First-principles data

Crystal & Space group & System & Method & Remark & Result & experimental value \\
\hline
BiPaCl₈ (001) & Pnma, orthorhombic & - & r²SCAN+rVV10 & - & γ_surf 0.09 J m-2 & - \\
Ti2VCN2 & R3m & - & r²SCAN & - & bulk modulus 295 GPa & - \\
AgSbTe₃ & C2/m, monoclinic & - & r²SCAN+rVV10 & - & formation enthalpy -0.03 eV per atom & - \\
NaLi₁₂Ni₄CuN₆ & P-3m1, trigonal & - & r²SCAN & - & atomic volume 11.1 Å^3/atom & - \\
Ti₂Mn₃Sb & P-3m1, trigonal & - & r²SCAN & - & energy above the convex hull of competing phases 75 meV atom⁻¹; DOS at the Fermi level 0.68 per eV per atom & - \\
MnCoB4 & Pmn21 & - & r²SCAN & - & mass density 6.05 g/cc; energy above the convex hull of competing phases 106 meV atom⁻¹; cohesive energy of the solid 5.63 eV per atom & - \\
tin(II) telluride (SnTe) & R-3m, rhombohedral & start: HSE06 & G₀W₀@HSE06 with spin-orbit coupling & - & G0W0 class margin 0.00 eV; E_inv (G0W0, negative for inverted bands) 0.00 eV; persistent inversion energy in the single-shot GW approximation 0.00 eV & - \\
Hf6Ge & I4/mmm & - & r²SCAN & - & magnetic moment per atom 0.00 Bohr magnetons per atom & - \\
Cr₂Ga₃Si & Aem2, orthorhombic & - & r²SCAN & - & maximum local moment m_max 3.34 Bohr magnetons; μ_0M 0.00 T; absolute spin polarisation at the Fermi level 0.00 %; E(lowest non-FM order) − E(FM) -180 meV per magnetic atom & - \\
Zn₂ScSbN₄ & Pm, monoclinic & - & r²SCAN+rVV10 & - & formation enthalpy -0.46 eV per atom & - \\
LiHgO & I4/mmm, tetragonal & - & HSE & - & computed E_g (direct) 2.54 eV & - \\
Ge₂V₃S₆ & R-3, rhombohedral & - & HSE & - & computed energy gap 2.34 eV & - \\
Ti₃CrC₄ & I4/mmm, tetragonal & - & r²SCAN & - & atomic volume 9.8 Å^3/atom & - \\
MgRu₂Se₅ & P6₃/mmc, hexagonal & - & r²SCAN+rVV10 & - & mass density 6.42 g/cc; energy above the convex hull of competing phases 370 meV atom⁻¹; cohesive energy of the solid 4.00 eV per atom; DOS at the Fermi level 0.26 per eV per atom & - \\
CaMn₄Fe₃O₁₂ (310) & Im-3, cubic & - & r²SCAN & perhaps lowered by a distortion & γ_surf 1.22 J m-2 & - \\
HoCr₂O₅ & Cmcm, orthorhombic & - & r²SCAN+U & - & mass density 5.91 g/cc; energy above the convex hull of competing phases 142 meV atom⁻¹; DOS at the Fermi level 0.35 per eV per atom & - \\
V₂OF₂ & P-3m1, trigonal & - & r²SCAN+rVV10 & - & shear modulus G 47 GPa; modulus of elasticity in tension 119 GPa & - \\
Sn2GeAs4 & P-1 & - & r²SCAN+rVV10 & - & computed E_g (direct) 0.38 eV & - \\
LaRuSiO5 & P-1 & - & r²SCAN & - & mass density 5.88 g/cc; energy above the convex hull of competing phases 97 meV atom⁻¹; cohesive energy of the solid 6.28 eV per atom & - \\
Y₂Cu₃ & Cmcm, orthorhombic & - & r²SCAN & - & atomic volume 19.6 Å^3/atom & - \\
BaY₂Mo₄O₁₆ & C2/c, monoclinic & - & r²SCAN+rVV10 & - & magnetic moment per atom 0.00 Bohr magnetons per atom & - \\
W₄Sb₂Se₁₁ & P1, triclinic & - & optB86b-vdW & - & mass density 7.21 g/cc; energy above the convex hull of competing phases 58 meV atom⁻¹ & - \\
PbHg₂F₆ & Cmce, orthorhombic & - & an optimally tuned hybrid with spin-orbit coupling & - & computed energy gap 4.04 eV & - \\
Mn5CP2 & Cmcm & - & r²SCAN+rVV10 & - & maximum local moment m_max 3.22 Bohr magnetons; μ_0M 0.00 T; absolute spin polarisation at the Fermi level 0.00 % & - \\
Y3TiO6 & Ia-3 & - & r²SCAN+U & - & mass density 4.90 g/cc; energy above the convex hull of competing phases 53 meV atom⁻¹ & - \\
Bi2GaSnTe6 & P21/m & - & r²SCAN+rVV10 & - & atomic volume 33.5 Å^3/atom & - \\
Nb3C3Sb & P21/m & - & r²SCAN & - & mass density 7.29 g/cc; energy above the convex hull of competing phases 45 meV atom⁻¹; cohesive energy of the solid 6.89 eV per atom; DOS at the Fermi level 0.31 per eV per atom & - \\
Pd₃Hg₅Te & Pnma, orthorhombic & - & r²SCAN+rVV10 & - & atomic volume 21.4 Å^3/atom & - \\
rock-salt strontium telluride & Fm-3m, cubic & - & HSE & - & computed E_g (direct) 3.26 eV & smallest direct gap = 3.6 eV (optical spectroscopy) \\
Ti17CrO3 & R3m & - & GGA-PBEsol & - & atomic volume 14.6 Å^3/atom & - \\
TiPtCu₂ & Pnma, orthorhombic & - & r²SCAN & - & atomic volume 13.5 Å^3/atom & - \\
Y2Pd2O7 & Fd-3m & - & DD-r²SCANH with spin-orbit coupling & - & smallest vertical gap relative to the band gap E_g, both from DD-r2SCANH 0.43 eV & - \\